Calculated properties

Y2O [P-3m1] was studied in PBEsol, where its formation energy from the elements equals -1.9 eV atom⁻¹.
rhombohedral MnRu3Ge4 [R3] was studied in HSE06, where its net magnetization equals 0.6 Bohr magnetons per atom.
Within MACE-MPA-0 (machine-learned potential), FeNiSb [P-62m] (remark: not the ground state) is found to have a shear modulus (VRH average) of 22.49 GPa, a Hill-averaged Young's modulus of 63.30 GPa, a second-order elastic constant C11 of 159.5 GPa, a second-order elastic constant C12 of 104.0 GPa, a second-order elastic constant C13 of 83.04 GPa and a second-order elastic constant C33 of 163.8 GPa.
Within r2SCAN, Sc4AuAg2Al [R-3m] is found to have a density of 6.526 g/cm3, a mean nearest-neighbour distance of 2.887 Å, an a of 4.811 Å, a cell parameter along the c axis of 23.60 Å and an average distance from the Al site to its 14 nearest neighbors of 3.119 Å.
Within r²SCAN+D3(BJ)-ATM, C2N4O4S3 [C2/c] is found to have an electron effective mass of 3.08 m_e.
orthorhombic Ba2ZnO3 [Immm] was studied in PBEsol+D3(BJ), where its volume equals 17 Å³/atom. When Ba2ZnO3 (C2/c) is measured, the volume is 17.36 Å³/atom (diffraction).
Within LDA, ZnNi5 [R32] is found to have a near-Fermi-level density of states (DOS, window half-width ≈ 0.2 eV) of 1.682 states/eV per atom, a spin polarization ratio near the Fermi energy of -64.11 % and a largest single-site spin moment (m_max) of 0.377 Bohr magnetons.
C5H3BrOS [P21/c] was studied in rVV10, where its volume equals 13 Å³/atom. In experiments on it, the volume is 13.64 Å³/atom (100 K, diffraction).
tetragonal B7NP6 [I-4m2] (biaxial ε_∥ = +3%, (001) plane) was studied in SevenNet-0 (machine-learned potential), where its volume equals 11 Å³/atom.
fcc NpH2 (+2.4% biaxial strain in (001), no Poisson relaxation) was studied in r2SCAN (remark: not the ground state), where its near-Fermi-level density of states (DOS, window half-width ≈ 0.2 eV) equals 1.047 states/eV per atom, its mean Fermi speed equals 1.570 10⁵ m/s, its spin polarization ratio near the Fermi energy equals 69.37 % and its largest single-site spin moment (m_max) equals 3.607 Bohr magnetons.
Within r2SCAN, trigonal V2O [P-3m1] (remark: doubtful: two programs disagree under PBEsol) is found to have a cell parameter along the c axis of 5.041 Å.
Within LC-ωPBE, orthorhombic Ba2CdPBi [Cmc2_1] is found to have an energy at which optical absorption first reaches 10 per micrometre of 5.540 eV, an optical reflectivity at a wavelength of 589 nm of 18.56 %, a 589 nm refractive index of 2.514, an Im(ñ) at 589 nm of 0.000, a 193 nm refractive index of 4.218 and an Im(ñ) at 193 nm of 1.132.